We ran HSEsol on half-Heusler LiZnP and found that its calculated widest gap near the Fermi level is 1.820 eV and its calculated gap between filled and empty levels is 1.820 eV. Experiment gives it a band gap of 2.04 eV (direct).

When SiGe3 [P-4m2] is calculated with MACE-MPA-0 (machine-learned potential), the shear modulus (Hill average) is 43.49 GPa, the Young's modulus (Hill average) is 109.7 GPa, the energy of mixing from Ge and Si in the Fd-3m structure is 9.273 meV/atom, the Poisson's ratio (Hill average) is 0.261, the longitudinal speed of sound in a polycrystal is 5.434 km/s and the transverse speed of sound in a polycrystal is 3.091 km/s.

When Ba₂ZrSi₂O₈ [P4bm] is calculated with SevenNet-0 (machine-learned potential), the elastic constant C11 is 167.4 GPa, the elastic constant C12 is 74.00 GPa, the elastic constant C13 is 45.13 GPa, the elastic constant C33 is 71.56 GPa, the elastic constant C44 is -0.03 GPa and the highest zone-centre vibration of the computed cell is 995.7 cm⁻¹.

We ran DFT-PBEsol on InScO₃ [R32] and found that its lattice constant a is 5.408 Å, its lattice constant c is 14.47 Å, its density is 5.649 g/cm³, its mean distance to the nearest neighbour is 2.096 Å and its mean distance from In to its 6 nearest neighbours is 2.196 Å.

We ran vdW-DF2 on the (010) surface of ScInN2 [C2/m] (4.9 Å film) and found that its work function is 4.22 eV.

When a (100)-oriented surface of ordered Sn₀.₂Ge₀.₈ [C2/m] (12.1 Å layer with hydrogen surface passivation) is calculated with DFT-PBE, the surface energy relative to the bulk and H2 molecules is 0.389 J/m².

We ran DFT-PBE on ilmenite NaSbO3 [R-3] and found that its calculated band gap is 2.64 eV. In the lab, it shows a band gap of 3.6 eV (ilmenite).

When a neutral S-on-W antisite defect (S_W) (next to 3 S and 3 Se) in ordered WS₀.₅Se₁.₅ [P3m1] (calculated in a cell of 24 atoms) is calculated with rev-vdW-DF2 (remark: doubtful), the net spin moment of the cell is 0.500 μB and the largest spin moment on one atom is 0.051 μB.

When Se substituting for Cl (Se_Cl) (site 2 of 3) in Cs₆Cl₅Br [Cmmm] (doped with 20% selenium) is calculated with DFT-PBEsol, the lattice constant a is 8.361 Å, the lattice constant b is 25.11 Å, the lattice constant c is 4.003 Å, the mean distance from the doped site to its 8 nearest neighbours is 3.674 Å and the change in volume per atom is 1.927 %.

We ran PBE+D3(BJ) on VSnSe₄ [P2/m] and found that its net magnetic moment is 0.13 μB per atom.

We ran DFT-r2SCAN on I substituting for Se (I_Se) (site 2 of 3) in Pb₄SnSe₅ [R3̄m] (1 of 20 replaced) (remark: doubtful: it includes the strain energy of another functional's geometry) and found that its substitution energy is 0.71 eV.

When a (112̄0)-oriented surface of EuAl₂Si₂ [P3̄m1] (8.4 Å thick layer) is calculated with DFT-PBE, the largest spin moment on one atom is 6.610 μB.

We ran r2SCAN+rVV10 on zinc-blende TiC [F-43m] (remark: doubtful: it includes the strain energy of another functional's geometry) and found that its formation energy is -0.35 eV per atom. Experiment gives TiC (cubic face-centered, Fm-3m) a formation enthalpy of -43.9 kcal/mol.

We ran PET-OMat-S (machine-learned potential) on Au on a lattice site (Au_Cu) in face-centered cubic Cu (1 of 27 replaced) and found that its substitution energy is -0.03 eV.

We ran PBEsol+U on RbFeMo2O8 [P-3m1] and found that its largest spin moment on one atom is 4.087 μB. Experiment gives RbFeMo2O8 (P-3) an ordered moment of 3.9 μB (for Fe, 2 K, neutron diffraction).

When a (112̄0)-oriented surface of BaPtSb [P6̄m2] (6.9 Å thick layer) is calculated with PET-MAD-S 1.6 (machine-learned potential), the surface energy is 0.78 J/m².

When a neutral Se vacancy (site 2 of 4) in WSSe [Pm] (24-atom cell, from the pure elements) is calculated with r2SCAN+D3(BJ), the formation energy is 3.27 eV.

We ran HSE06@PBE on the (111) surface of diamond cubic Si [Fd-3m] (15.7 Å film, hydrogen-capped) and found that its electron affinity is 3.56 eV.

When Zn substituting for Ga (Zn_Ga) in GaAlAsSb [Pmm2] (1 of 8 replaced) is calculated with DFT-r2SCAN, the lattice constant a is 4.171 Å, the lattice constant b is 4.179 Å, the lattice constant c is 5.929 Å, the mean distance from the doped site to its 4 nearest neighbours is 2.543 Å and the change in volume per atom is -0.299 %.

We ran RPBE on Br substituting for S (Br_S) in TaWS₂Se₂ [P6̄m2] (1 of 8 replaced) and found that its density of states within about 0.4 eV of the Fermi level is 0.430 states/eV per atom.

When Br substituting for I (Br_I) in a sheet of ZnI₂ (1 of 24 replaced) is calculated with DFT-r2SCAN, the ionization potential is 6.34 eV.

We ran DFT-r2SCAN on Sn substituting for In (Sn_In) in InGaMgO₄ [R3m] (1 of 4 replaced) and found that its lattice constant a is 3.347 Å, its lattice constant c is 25.38 Å, its mean distance from the doped site to its 6 nearest neighbours is 2.133 Å and its change in volume per atom is 1.024 %.

When a neutral missing Sb atom (v_Sb) (site 2 of 2) in ordered InP₀.₅Sb₀.₅ [P3m1] (32-atom host supercell, chemical potentials taken from the elemental phases) is calculated with DFT-PBE (remark: doubtful), the formation energy is 1.48 eV.

When the (100) surface of Co2Sb [P4/nmm] (9.3 Å film) is calculated with DFT-PBEsol, the mean distance to the nearest neighbour is 2.442 Å, the distance between the film's outermost nuclei is 7.590 Å and the shortest distance between two atoms is 2.344 Å.